DFT results

According to PBE, thortveitite-type In2Si2O7 (+2.25% (100) biaxial strain) has an atomic volume of 13 A^3/atom. In the lab, unstrained In2Si2O7 (C2/m) shows a volume of 11.89 Å³/atom (300 K, diffraction). According to r²SCAN, half-Heusler LiMgP (F-43m) (-0.5% strain applied along the [110] axis) has a calculated bandgap of 1.9 eV. In experiments on unstrained LiMgP (cubic MgAgAs type (C1b, half-Heusler), F-43m), the band gap is 2.3 eV (powder, 300 K, UV-Vis diffuse reflectance). At the PBE level, ScTaO4 (Pmn2_1) shows an electron band mass of 0.90 m₀. At the PBE level, ThCr2Si2-type LaPd2As2 shows an atomic volume of 20 A^3/atom. At the AM05 level, NiP (P6_3/mmc) shows an atomic volume of 12 A^3/atom. In the lab, NiP (Pbca) shows a volume of 12.72 Å³/atom (diffraction). According to r²SCAN, Pb3SnRu2O9 (P4/mmm) has an average DOS within approximately ±0.4 eV of the Fermi level of 0.198 states/eV per atom, a DOS spin polarization near EF of -61.12 % and a maximum local spin moment of 1.093 μB. According to PBE+D3(BJ), Zr2Sn3Se10 (C2/m) (+1% (100) biaxial strain) has a cell parameter a of 13.70 angstrom, a unit-cell edge length b of 3.828 angstrom, a cell parameter along the c axis of 14.66 angstrom, a theoretical density of 5.771 g/cc, an average nearest-neighbor distance of 2.712 angstrom and a shortest center-to-vertex distance in the Se coordination polyhedron of 2.688 angstrom. According to PBE, Pb2GaSbO6 (P4/mmm) (remark: doubtful) has a mh* (harmonic average over directions) of 1.443 m₀. According to Stillinger-Weber (force field), Cd3Zn3S5Se (Cm) (-0.5% (001) biaxial strain) has a strain energy of 0.491 meV atom⁻¹ and a mean in-plane stress σ∥ (positive = tensile) of -0.692 GPa. According to PBEsol, ZnTe (F-43m) (+3% equibiaxial strain in (001), other strain components zero) (remark: doubtful) has a strain energy of 13.52 meV atom⁻¹. According to PW91, Ta2TiCN2 (Cm) has a calculated bandgap of 0.0 eV. At the PBE level, CoPt (Pmma) shows a magnetic moment per atom of 1.2 μB per atom. When CoPt (tetragonal, P4/mmm) is measured, the saturation moment per atom is 1.18 μB (low temperature). At the PBE level, L12 NbCo3 (Pm-3m) shows an average DOS within approximately ±0.2 eV of the Fermi level of 1.022 states/eV per atom, a mean magnitude of the group velocity on the Fermi surface of 2.560 10⁵ m/s, a Voigt–Reuss–Hill shear modulus of 130.1 GPa, a modulus of elasticity (Hill average) of 329.7 GPa, an elastic stiffness constant C11 of 362.2 GPa and an elastic stiffness constant C12 of 173.3 GPa. According to PBEsol, 4H-SiC (2 GPa) (remark: without LO-TO splitting) has a maximum zone-center phonon frequency (no LO-TO splitting) of 919 cm⁻¹. When SiC (3-layer polytype, F-43m) at ambient pressure is measured, the highest zone-centre phonon is 795 cm⁻¹ (Raman). At the PBE+D3(BJ) level, NbWSSe3 (P3m1) (+1% (0001) biaxial strain) shows an average DOS within approximately ±0.2 eV of the Fermi level of 0.496 states/eV per atom, a strain energy of 2.501 meV atom⁻¹ and a mean in-plane stress σ∥ (positive = tensile) of 2.172 GPa. According to PBE+D3, CaMgCl4 (C2/m) (+1% strain applied along the [010] axis) has a strain energy of 0.341 meV atom⁻¹ and a uniaxial stress σ (positive in tension) of 0.440 GPa. At the PBEsol level, NiCuAl (I4mm) (-1% (100) biaxial strain) shows an average DOS within approximately ±0.2 eV of the Fermi level of 0.450 states/eV per atom, a mean magnitude of the group velocity on the Fermi surface of 6.551 10⁵ m/s and a strain energy of -0.398 meV atom⁻¹. At the HSE06 level, rhombohedral CuScO2 shows a calculated lowest direct band-gap energy E_dir of 3.790 eV. Experimentally, it has an optical gap of 3.88 eV (3-layer polytype, powder, UV-vis absorption spectra). At the LDA level, a two-dimensional crystal of MoWTe4 shows a CBM depth below vacuum of 3.9 eV. At the LDA level, BaNbO2S (P4/mmm) shows a formation energy of -2.6 eV/atom. According to PET-OMat-S (machine-learned potential), CdZnS2 (P3m1) (-1.2% biaxial strain in the (10-10) plane) has an atomic volume of 23 A^3/atom. According to PW91, a sheet of HfPt2SSe5 (+2% uniaxial strain along a shortest lattice vector) has a calculated lowest direct band-gap energy E_dir of 1.100 eV. At the PBE level, Pb2V2O7 (Fd-3m) shows an atomic volume of 13 A^3/atom. In the lab, Pb2V2O7 (P21/c) shows a volume of 14.87 Å³/atom (diffraction). According to r²SCAN, CaSnMoO6 (P312) has an electron band mass of 0.87 m₀. At the PBE level, LiOsCa2O6 (Fm-3m) (6 GPa) shows an average DOS within approximately ±0.2 eV of the Fermi level of 0.401 states/eV per atom. At the HSEsol level, MgZn2S2Se (P3m1) shows a calculated bandgap of 2.8 eV. At the PET-OMAD-S (machine-learned potential) level, SnGe (P3m1) shows an elastic stiffness constant C44 of 19.76 GPa, a ν_VRH of 0.297, a Vickers hardness (empirical model) of 3.456 GPa, a speed of sound (longitudinal, polycrystalline) of 3.780 km s⁻¹, a shear sound speed (polycrystalline) of 2.031 km s⁻¹ and a Debye temperature from elastic constants of 220.7 K. At the LDA level, SbBiN2O (Cc) (shear strain of +3.6% between the [010] and [001] directions) shows a strain energy of 1.757 meV atom⁻¹ and a shearing stress (τ) of 0.959 GPa. According to PET-OMat-S (machine-learned potential), FeCoNi6 (R-3m) has a formation energy of 0.1 eV/atom. At the PBEsol level, BaSrZr2O6 (P4/mmm) shows an atomic volume of 14 A^3/atom. According to PBEsol, AsB3O6 (C2) (+2% strain applied along the [001] axis) has an electron band mass of 1.44 m₀. According to PBEsol, AuCuIn2O4 (C2/m) (-2.4% strain applied along the [100] axis) has an atomic volume of 14 A^3/atom.